When BeCd3S2Se2 [R3m] is calculated with HSE06 hybrid DFT, the volume is 24.2 Å³ per atom.
We ran r2SCAN+rVV10 on 2H-MoTe2 [P63/mmc] (-2% biaxial strain in the (0001) plane) and found that its volume is 25.0 Å³ per atom. Experimentally, unstrained MoTe2 (P63/mmc) has a volume of 24.96 Å³/atom (diffraction).
When Mg2SiO4 [Cmc21] (at 5 GPa) is calculated with BLYP, the volume is 8.9 Å³ per atom. In experiments on Mg2SiO4 (Pnma) at ambient pressure, the volume is 10.33 Å³/atom (298 K, diffraction).
When Ba2Fe2OSe2F2 [I4/mmm] is calculated with HSE06 hybrid DFT, the volume is 19.4 Å³ per atom. When it is measured, the volume is 19.08 Å³/atom (293 K, diffraction).